Calculated properties

When a neutral N monovacancy (next to 2 Hf, 1 Nb and 3 Ti) in hafnium titanium niobium nitride (HfTi2Nb2N5) in C2/m, monoclinic (30-atom cell) is calculated with GGA-PBE, the near-Fermi-level density of states (DOS, window half-width ≈ 0.4 eV) is 0.423 states/eV per atom.
When a (11-20)-oriented surface of gallium aluminum phosphide (Ga3Al2P5) in R3m, rhombohedral (3.9 Å film) is calculated with r2SCAN+D3(BJ) (remark: doubtful: it includes the strain energy of another functional's geometry), the E_surf is 0.9 J m-2.
When CsRbSnI6 in F-43m is calculated with LDA, the formation energy per atom is -1.3 eV atom⁻¹.
We ran GGA-PBE on a neutral Hf monovacancy in tetragonal HfO2 (under +2.25% of biaxial strain in the (001) plane, 24-atom cell) and found that its net spin magnetisation per cell is 4 μ_B and its largest atomic spin magnetic moment is 0.586 μ_B.
When substitutional As on the S site in a sheet of tungsten sulfide (WS2) (4.17% As) is calculated with GGA-PBE, the vertical distance between the top and bottom atoms is 3.401 Å, the ⟨dNN⟩ (dopant site, 3-fold coordination) is 2.587 Å and the relative variation of the area per atom is 0.120 %.
When the Co-Ni-Al compound CoNiAl3 in R3m, rhombohedral is calculated with r²SCAN, the near-Fermi-level density of states (DOS, window half-width ≈ 0.4 eV) is 0.623 states/eV per atom, the spin polarisation near the Fermi level is -38.13 % and the largest atomic spin magnetic moment is 1.686 μ_B.
When Sc2Ge2Se2S3 in P3m1 is calculated with LDA, the hole effective mass (harmonic mean over directions) is 0.611 m_e, the Hill-averaged shear modulus GH is 28.00 GPa, the E_VRH is 70.73 GPa and the highest zone-center phonon frequency of the computed cell is 340.2 1/cm.
When HfSnSeS3 in C2/m, monoclinic is calculated with HSE06 (remark: doubtful: it includes the strain energy of another functional's geometry), the mixing energy relative to Sn2SeS3 and Hf2SeS3 in the P-3m1 structure is 44.76 meV atom⁻¹.
We ran GGA-PBE on Mg2Zn2S3Se in Amm2, orthorhombic and found that its computed electronic band gap is 2.1 eV.
We ran PBEsol+D3 on a neutral Si-on-P antisite (site 1 of 3) in a sheet of SiP (36-atom cell) (remark: doubtful) and found that its ionization potential (IP) is 5.5 eV.
When beryllium cadmium oxide (BeCdO2) in Pmn21, orthorhombic is calculated with GGA-PBEsol, the formation energy per atom is -1.8 eV atom⁻¹.
We ran GGA-PBE on cesium lead tin bromide (Cs2PbSnBr6) in P4/mmm, tetragonal and found that its formation energy per atom is -1.4 eV atom⁻¹.
We ran GGA-PBE on α-Sn in Fd-3m and found that its V/N is 37 A^3/atom. Experiment gives Sn (Fd-3m) a volume of 34.19 Å³/atom (diffraction).
We ran rev-vdW-DF2 on Se in P3121, trigonal and found that its V/N is 25 A^3/atom. As measured, it has a volume of 27.10 Å³/atom (diffraction).
We ran MS2 on a two-dimensional (2D) nanosheet of WMoSTe3 in Pmc21, orthorhombic (2 layers) (remark: doubtful) and found that its ionization potential (IP) is 4.4 eV.
When a two-dimensional (2D) nanosheet of Zr2Te3Se is calculated with GGA-PBEsol, the formation energy per atom is -1.0 eV atom⁻¹.
We ran r²SCAN on rock-salt LiCl in Fm-3m and found that its unit cell dimension a is 5.117 Å, its ρ is 2.101 g/cm3, its mean nearest-neighbour (NN) spacing is 2.559 Å and its closest atom–atom distance is 2.559 Å. In the lab, it shows a = 5.15 Å (rock salt) and a density of 2.07 g/cm³ (cubic, 298 K).
When AuCuSn2 in P-6m2 is calculated with r²SCAN, the V/N is 21 A^3/atom.
When TaNb3O10 in Cm is calculated with GGA-PBEsol, the computed electronic band gap is 1.6 eV.
We ran PET-OMat-S+D3(BJ) (machine-learned potential) on hafnium vanadium oxide (Hf3VO8) in Cm, monoclinic and found that its Debye temperature ΘD from the average sound velocity is 373.2 K.
When indium aluminum gallium nitride (InAl3Ga2N6) in P1, triclinic is calculated with HSE06@PBE, the computed electronic band gap is 3.6 eV.
We ran GGA-PBEsol on a substitutional B atom in a sheet of C (1 in 32) (remark: doubtful: the moment doesn't fit the electron count, so bands are partly filled on this k-mesh) and found that its net spin magnetisation per cell is 0.556 μ_B and its largest atomic spin magnetic moment is 0.038 μ_B.
We ran GGA-PBE on Li2Zn2AsP in P-4m2, tetragonal and found that its computed electronic band gap is 1.0 eV.
When substitutional Si on the B site in BaInBO3F2 in P-62c, hexagonal (1 in 6) is calculated with r²SCAN (remark: doubtful: it includes the strain energy of another functional's geometry), the substitution energy is 1.7 eV.